Simulation summary

## monoclinic ScInGa2O6 in #8
MACE-MPA-0 (machine-learned potential) results
bulk elastic modulus: 119 GPa

## rhombohedral ZrHfS4 in #166
MACE-MPA-0 (machine-learned potential) results
formation energy: -1.34 eV/atom

## monoclinic KHAs2O6 in #14, +3.6% isotropic strain within the (100) plane
HSE06@PBE results
calculated band gap E_g: 4.43 eV

## LiH in Fm-3m, +2% biaxial strain in the (001) plane
AM05 results
E_strain: 1.838 meV/atom
average in-plane stress (tensile positive): 1.742 GPa

## ScTaO4 in P-4m2, at 3 GPa
HSEsol results
calculated lowest direct bandgap: 4.375 eV

## trigonal TaW3Se4Te4 in #156
r2SCAN+rVV10 results
mean density of states in a window of roughly ±0.4 eV centred on E_F: 0.205 states/eV per atom

## tetragonal Fe2CoNi in #119
SCAN results
net magnetic moment μ: 1.98 μ_B/atom

## tetragonal La2MnCoSi2 in #115, under uniaxial strain of +3.6% in the [110] direction, other dimensions fixed
DFT-PBEsol results
remark: doubtful
σ_uniaxial (tensile > 0): 6.727 GPa

## monoclinic Al4N3P in #6
DFT-PBE results
d_min(N–first shell): 1.869 Å
longest N bond length in the first coordination shell: 2.036 Å

## rhombohedral Al3Ga2PAs4 in #160
PET-OMat-S (machine-learned potential) results
bulk elastic modulus: 67 GPa

## hexagonal KCa4AsO3 in #187
DFT-PBE results
formation energy: -1.91 eV/atom

## trigonal NaLiS2 in #156, (0001) biaxial strain, ε_∥ = +1.5%, ε_⊥ = 0
DFT-PBEsol results
m_e*: 0.52 m₀

## tetragonal BaPbTi2O6 in #99
DFT-PBEsol results
remark: without LO-TO splitting
highest Γ-point phonon frequency: 748 cm-1

## trigonal GaYN2 in #156
PET-OMAD-S (machine-learned potential) results
bulk elastic modulus: 131 GPa

## monoclinic Sb4N3F3 in #12
SevenNet-0 (machine-learned potential) results
volume per atom: 16.4 A^3/atom

## rhombohedral ZrSnH4 in #166
DFT-PBEsol results
calculated band gap E_g: 0.00 eV

## cassiterite (SnO2), Imma symmetry before relaxation
DFT (LDA) results
formation energy: -1.91 eV/atom
measured: formation enthalpy -581 kJ/mol (tetragonal, 293 K)

## trigonal Zn2SSe in #156, external pressure of 1.5 GPa
DFT-PBEsol results
remark: without LO-TO splitting
highest Γ-point phonon frequency: 311 cm-1

## orthorhombic HfWO5 in #51, external pressure of 10 GPa
PET-MAD-S 1.6 (machine-learned potential) results
remark: without LO-TO splitting
highest Γ-point phonon frequency: 1046 cm-1

## YScSi2O7 in C2
DFT-PBEsol results
bulk elastic modulus: 150 GPa

## rhombohedral MnPd in #166
DFT-PBE results
remark: not the ground state
mean density of states in a window of roughly ±0.2 eV centred on E_F: 0.728 states/eV per atom
Fermi-surface average of v_F: 4.827 10⁵ m/s
spin polarization around the Fermi energy: -55.15 %
largest local spin magnetic moment μ_spin: 3.773 Bohr magnetons
measured: MnPd (CuAuI type, P4/mmm): ordered moment 4.4 μB (for Mn, 298 K, neutron diffraction)

## hexagonal In2GaAlO6 in #187, under uniaxial strain of +3% in the [0001] direction, other dimensions fixed
HSE06@PBE results
calculated band gap E_g: 2.96 eV

## orthorhombic PbS in #63
rev-vdW-DF2 results
volume per atom: 26.0 A^3/atom
measured: PbS (Fm-3m): volume 26.15 Å³/atom (diffraction)

## monoclinic NaCuH2O2 in #6
SevenNet-l3i5 (machine-learned potential) results
formation energy: -0.91 eV/atom